rev-vdW-DF2 gives HoCoO3 (Pnma) a formation energy of -2.52 eV atom⁻¹. DFT-LDA gives K2Hg3Sn2S8 (Aea2) a formation energy of -0.55 eV atom⁻¹. As measured, ScIr2 (Fd-3m) has a formation enthalpy of -199 kJ/mol (by direct synthesis calorimetry). PET-OMat (a learned potential that was trained on PBE), at its own relaxed structure and not DFT's predicts that C15 ScIr2 has a formation energy of -0.75 eV atom⁻¹. LAK predicts that tetragonal CsAuCl3 perovskite (I4/mmm) has a formation energy of -1.38 eV atom⁻¹. revPBE+D3 gives tetragonal BaCuSF (barium copper sulfur fluoride) (P4/nmm, No. 129) a formation energy of -2.06 eV atom⁻¹. SCAN predicts that monoclinic InSb2S4Cl (C2/m, No. 12) has a formation energy of -0.55 eV atom⁻¹. rev-vdW-DF2 gives cubic cesium silver antimony chloride a formation energy of -1.46 eV atom⁻¹. Experimentally, NiFe2O4 (alloy, Fd-3m) has a formation enthalpy of -1071 kJ/mol, or -1.585 eV/atom (298.15 K, assessed experimental thermochemistry). r2SCANh predicts that inverse spinel nickel ferrite (Imma, No. 74) has a formation energy of -1.77 eV atom⁻¹. Experiment gives MnI2 (P-3m1) a formation enthalpy of -242.7 kJ/mol (298 K). DFT (PBEsol) predicts that CdI2-type manganese(II) iodide has a formation energy of -0.33 eV atom⁻¹. As measured, CaMg(CO3)2 (R-3) has a formation enthalpy of -556 kcal/mol (298 K). PBE0 predicts that dolomite CaMg(CO3)2 (R-3) has a formation energy of -2.25 eV atom⁻¹. BLYP predicts that orthorhombic EuGa2Se4 (Fddd, No. 70) has a formation energy of -1.05 eV atom⁻¹. vdW-DF2 predicts that cubic Laves phase LuAl2 (Fd-3m, No. 227) has a formation energy of -0.46 eV atom⁻¹. As measured, VB2 (P6/mmm) has a formation enthalpy of -203.8 kJ/mol (298.15 K). PET-OMATPES (a learned potential that was trained on r2SCAN), at its own relaxed structure and not DFT's predicts that AlB2-type vanadium diboride (P6/mmm, No. 191) has a formation energy of -0.77 eV atom⁻¹. vdW-DF3-opt2 gives orthorhombic Cs2Sb (Pnma, No. 62) a formation energy of -0.49 eV atom⁻¹. As measured, Mo2S3 (P21/m) has a formation enthalpy of -407.1 kJ/mol. DFT (PBE) predicts that Mo2S3 (P21/m) has a formation energy of -0.71 eV atom⁻¹. When SrB4O7 (Pmn21) is measured, the formation enthalpy is -3332.6 kJ/mol (orthorhombic, 298 K). r2SCAN+D4 predicts that orthorhombic SrB4O7 (strontium tetraborate) (Pmn21, No. 31) has a formation energy of -2.86 eV atom⁻¹.